DFT-PBEsol gives Na2In2GeS6 (space group No. 9) (-1.6% uniaxial strain along [001]) a volume of 25.0 Å³ per atom. As measured, unstrained Na2In2GeS6 (Cc) has a volume of 25.07 Å³/atom (293 K, diffraction). rev-vdW-DF2 gives Cd2SSe (space group P-4m2) a lowest optical phonon at the zone centre (negative if imaginary) of 43.13 cm⁻¹. DFT-PBEsol predicts that rock-salt indium mononitride (space group No. 225) has a volume of 12.6 Å³ per atom. Experiment gives InN (P63mc) a volume of 15.39 Å³/atom (diffraction). PET-OMAD-S (machine-learned potential) gives cubic tantalum(IV) carbide (at 7.5 GPa) a volume of 10.7 Å³ per atom. As measured, TaC (Fm-3m) at ambient pressure has a volume of 11.04 Å³/atom (diffraction). SCAN gives AlB2-type NbB2 (space group P6/mmm) (+0.5% uniaxial strain along [1-100]) a density of states within about 0.2 eV of the Fermi level of 0.332 states/eV per atom, a mean Fermi velocity of 8.392 10⁵ m/s, an energy relative to the unstrained cell of 0.414 meV/atom and a uniaxial stress, positive in tension of 2.708 GPa. MACE-MPA-0 (machine-learned potential) predicts that Ba2ScGaO4F2 (space group No. 139) (+1% biaxial strain in the (110) plane, other dimensions held) has an energy relative to the unstrained cell of 1.878 meV/atom and a mean in-plane stress, positive in tension of 2.064 GPa. DFT (r2SCAN) predicts that Mn3SnC (space group No. 221) has a net moment of 2.16 μB per atom. Experiment gives it a saturation moment per atom of 0.42 μB (perovskite, ferromagnetic, per Mn atom). DFT-PBE predicts that Pb2ZrTiO6 (lead zirconate titanate 50/50) (space group No. 99) (-2% uniaxial strain along [001]) has a lattice constant a of 5.700 Å, a lattice constant c of 4.345 Å, a density of 7.641 g/cm³, a mean distance to the nearest neighbour of 2.053 Å, a shortest distance from Pb to its first shell of neighbours of 2.543 Å and a longest distance from Pb to its first shell of neighbours of 2.543 Å. PBE+U gives Fe3CoZr2O8 (space group No. 15) a largest spin moment on one atom of 3.720 μB. hybrid DFT (HSE06) gives hexagonal GST225 (space group No. 164) (-3% biaxial strain in the (0001) plane) (remark: doubtful: the run may have ended in a false, metastable or unconverged electronic or spin state) a calculated band gap of 0.00 eV. When unstrained Ge2Sb2Te5 (hexagonal, P-3m1) is measured, the optical gap is 0.5 eV. PET-OMat-S (machine-learned potential) predicts that Mn2HgGe (space group No. 47) (remark: without LO-TO splitting) has a top optical phonon of 219 cm⁻¹. PBE+U predicts that Li4Cu2Fe2O7 (space group No. 15) has a largest spin moment on one atom of 4.260 μB. GLLB-SC gives SnSi5C6 (space group No. 156) (-3% uniaxial strain along [1-100]) a calculated band gap of 0.92 eV. DFT (LDA) predicts that AuSbO2 (space group No. 166) (at 5 GPa) has a calculated band gap of 0.00 eV. WC gives a sheet of CrBr3 (+1.5% biaxial strain in its plane) a largest spin moment on one atom of 3.257 μB. DFT (r2SCAN) predicts that Sn2SeO3 (space group No. 166) has a volume of 17.1 Å³ per atom. DFT (r2SCAN) predicts that an isolated sheet of MoO2 (molybdenum(IV) oxide) (+1% biaxial strain in its plane) has an energy relative to the unstrained cell of 4.492 meV/atom and a mean in-plane stress, positive in tension of 3.268 N/m. DFT-PBE predicts that orthorhombic nickel monosilicide (space group No. 62) (remark: doubtful: it includes the strain energy of another functional's geometry) has an energy of formation of -0.48 eV per atom. Measurements on it find a formation enthalpy of -20.5 kcal/mol (298 K, listed as formation energy). DFT-PBEsol gives CoAl3Cu2 (space group No. 99) (at 1.5 GPa) a calculated band gap of 0.00 eV. DFT-PBE gives MoNi (space group No. 123) a density of states within about 0.2 eV of the Fermi level of 1.045 states/eV per atom, a spin polarisation near the Fermi level of -12.75 % and a largest spin moment on one atom of 0.193 μB. DFT-PBEsol gives HfZrMo4N6 (space group No. 149) (+1% biaxial strain in the (0001) plane) a density of states within about 0.4 eV of the Fermi level of 0.319 states/eV per atom, an energy relative to the unstrained cell of 4.075 meV/atom and a mean in-plane stress, positive in tension of 6.144 GPa. PET-OMAD-S+D3(BJ) (machine-learned potential) predicts that LiScS2 (space group No. 166) (-2% biaxial strain in the (0001) plane) (remark: without LO-TO splitting) has a top optical phonon of 394 cm⁻¹. DFT-PBE predicts that ordered Ga0.5Al0.5As (space group No. 156) has an elastic Debye temperature of 346.6 K. PBE+D3(BJ) gives AgAlS2 (silver thioaluminate) (space group No. 156) (+1% uniaxial strain along [1-100]) a calculated band gap of 1.77 eV. Experimentally, unstrained AgAlS2 (chalcopyrite, I-42d) has a band gap of 3.13 eV.